DFT results

Compound; Symmetry; Functional; Volume per atom [Å³/atom]; expt.
bismuth magnesium titanium oxide (Bi₂MgTiO₆); P4mm; r²SCAN; 13.3; -
lithium iron gallium fluoride (LiFeGaF₆); P4₂nm; r²SCAN+U; 11.0; -
intermetallic Mg₁₂Au₂Ga₅; C2/m; r²SCAN; 19.8; -
intermetallic Mg₄In₃Sn₂; P1̄; r²SCAN; 23.5; -
intermetallic Zr₂IrZn₆; P3̄m1; r²SCAN; 15.8; -
nickel indium arsenide (Ni₅InAs); P4/mmm; r²SCAN; 12.8; -
ZrAuB; Cmcm; r²SCAN; 14.4; -
C₄H₈N₂O₄; Pbca; r²SCAN+rVV10; 8.0; volume = 8.38 Å³/atom (120 K, diffraction)
zirconium iron silicide (ZrFeSi₂); Pnma; r²SCAN; 14.2; -
intermetallic HfPd₆Ga; P4/mmm; r²SCAN; 15.2; -
Br6 Hg3 Se2 Zr1; P2₁/c; r²SCAN+rVV10; 29.7; volume = 29.88 Å³/atom (diffraction)
intermetallic La₅Pt₄AuAl₁₅; I4mm; r²SCAN; 20.5; -
La2InBi; Cmcm; r²SCAN+rVV10; 35.0; -
intermetallic MgZr₃Zn₂; P4/mmm; r²SCAN; 19.5; -
C₄H₁₁ClSi; Pna2₁; r²SCAN+rVV10; 10.1; volume = 10.95 Å³/atom (160 K, diffraction)
potassium magnesium cadmium hydride (K₃Mg₂CdH₉); P3̄m1; r²SCAN; 13.1; -
CaMgBi3; Pbcm; r²SCAN+rVV10; 29.2; -
intermetallic Li₃Hg; Fm3̄m; r²SCAN; 17.2; volume = 17.65 Å³/atom (diffraction)
lithium thorium selenide (Li₈ThSe₆); R3̄; r²SCAN; 20.5; -
intermetallic CaLa₂Pt; R3m; r²SCAN; 38.0; -
silver uranium sulfide (Ag₂US₃); C2/m; r²SCAN; 23.0; -
intermetallic YMg₂In; P4/mmm; r²SCAN; 24.3; -
intermetallic La₆IrSn₂; P6̄2m; r²SCAN; 31.8; -
intermetallic In₂Ga₃; Fdd2; r²SCAN; 21.8; -
calcium hafnium platinum germanide (Ca₂HfPt₄Ge₃); P4̄m2; r²SCAN; 19.1; -
LaFeSn; P4/nmm; r²SCAN; 25.5; -
C₁₇H₁₃BrClNO; P1̄; r²SCAN+rVV10; 10.1; -
intermetallic Y₃Co₂Ga₃; Cmcm; r²SCAN; 19.6; -
O11 P2 W2; Pnnm; r²SCAN; 12.7; -
N1 P2 S1 Sr6; P2₁/c; r²SCAN+rVV10; 28.3; -
intermetallic CrPt₂Cu; Pmmm; r²SCAN; 13.9; -
Sc4Ru2PtIn; R-3m; r²SCAN; 17.9; -